formula; space group; system; functional; result; expt.
CuCsC2; P42/mmc; -; r2SCAN; "lattice constant a 4.915 angstrom; lattice constant c 9.285 angstrom; ρ 3.264 g/cm^3; mean nearest-neighbour distance 1.942 angstrom"; a = 4.941 Å (X-ray powder diffraction)
LaFI2; R3m; -; HSE06+D3; "lattice constant a 4.284 angstrom; lattice constant c 24.14 angstrom; ρ 5.346 g/cm^3; mean nearest-neighbour distance 2.896 angstrom"; -
Sn4Pb2STe5; P3m1; -1.5% uniaxial strain along [11-20]; HSE06; "lattice constant a 4.524 angstrom; lattice constant c 21.95 angstrom; ρ 6.792 g/cm^3; mean nearest-neighbour distance 3.006 angstrom; shortest S nearest-neighbour distance 2.791 angstrom; maximum first-shell S–neighbour separation r_max 3.323 angstrom"; -
wurtzite InSb; P63mc; -2.4% uniaxial strain along [0001]; r2SCAN; "lattice constant a 4.648 angstrom; lattice constant c 7.428 angstrom; ρ 5.655 g/cm^3; mean nearest-neighbour distance 2.814 angstrom; shortest In nearest-neighbour distance 2.814 angstrom; maximum first-shell In–neighbour separation r_max 2.830 angstrom"; "InSb (P63mc): a = 4.571, c = 7.522 Å (nanostructure, X-ray diffraction); unstrained InSb (cubic, F-43m): density 5.78 g/cm³"
EuCa6; R-3; +1.2% biaxial strain in the (0001) plane; PBEsol; "lattice constant a 16.32 angstrom; lattice constant c 3.706 angstrom; ρ 2.286 g/cm^3; mean nearest-neighbour distance 3.706 angstrom; shortest Eu nearest-neighbour distance 3.706 angstrom; maximum first-shell Eu–neighbour separation r_max 3.767 angstrom"; -
Sn2Si4GeC; Pm; at 4.5 GPa; r2SCAN; "lattice constant a 6.616 angstrom; b 3.835 angstrom; lattice constant c 6.689 angstrom; ρ 4.533 g/cm^3; mean nearest-neighbour distance 2.176 angstrom; shortest Si nearest-neighbour distance 1.915 angstrom"; -
Rb2SeCl6; Fm-3m; -; HSE06; "lattice constant a 10.20 angstrom; ρ 2.894 g/cm^3; mean nearest-neighbour distance 2.666 angstrom"; a = 10 Å (K2PtCl6 type (J1_1)), density 3.07 g/cm³ (cubic I1_1)
BiSnCu2; P3m1; -; r2SCAN; "lattice constant a 4.250 angstrom; lattice constant c 20.48 angstrom; ρ 9.429 g/cm^3; mean nearest-neighbour distance 2.640 angstrom"; -